{"formula": "In4PAsSb2", "sg": "P-42m", "xc": "PET-OMAD-S (machine-learned potential)", "volume [Å³ per atom]": 30.5}
{"formula": "NiNbGe", "sg": "I4/mmm", "xc": "MACE-MPA-0 (machine-learned potential)", "remark": "without LO-TO splitting", "highest zone-center phonon frequency [cm⁻¹]": 270}
{"formula": "Ti3WAl4", "sg": "C2", "xc": "HSE06", "density of states within about 0.2 eV of the Fermi level [states/eV per atom]": 0.553}
{"formula": "Ga2SeS", "sg": "R3m", "case": "-1% uniaxial strain along [1-100]", "xc": "r²SCAN+D3(BJ)", "calculated band gap [eV]": 1.60}
{"formula": "Zn2HgCd2Se5", "sg": "R3m", "xc": "Stillinger-Weber (force field)", "volume [Å³ per atom]": 25.6}
{"formula": "AlSb", "sg": "P63/mmc", "case": "-2% biaxial strain in the (0001) plane", "xc": "HSE06", "remark": "doubtful", "energy relative to the unstrained cell [meV/atom]": 7.931}
{"formula": "GaNb2P", "sg": "R-3m", "case": "on the lattice of Zr2GaP", "xc": "r²SCAN", "mean distance to the nearest neighbour [Å]": 2.609, "mean distance from the Nb site to its 6 nearest neighbours [Å]": 2.699}
{"formula": "As2OSe2", "sg": "C2/m", "xc": "r²SCAN+D3(BJ)", "remark": "without LO-TO splitting", "highest zone-center phonon frequency [cm⁻¹]": 645}
{"formula": "SnSrK2Te4", "sg": "I-42m", "case": "+1.5% uniaxial strain along [100], other dimensions held", "xc": "SevenNet-0+D3(BJ) (machine-learned potential)", "energy relative to the unstrained cell [meV/atom]": 0.725, "uniaxial stress, positive in tension [GPa]": 0.446}
{"formula": "PdPt4La", "sg": "F-43m", "xc": "TM", "formation energy [eV per atom]": -0.62}
{"formula": "TaAs2", "sg": "P6422", "xc": "HISS", "remark": "without LO-TO splitting", "highest zone-center phonon frequency [cm⁻¹]": 216, "measured": "TaAs2 (C2/m): highest zone-centre phonon 286 cm⁻¹ (by Raman scattering, on a single crystal)"}
{"formula": "Ba4GeP", "sg": "P4/mmm", "case": "+1.8% shear strain between [110] and [001]", "xc": "HSE06", "remark": "without LO-TO splitting", "highest zone-center phonon frequency [cm⁻¹]": 184}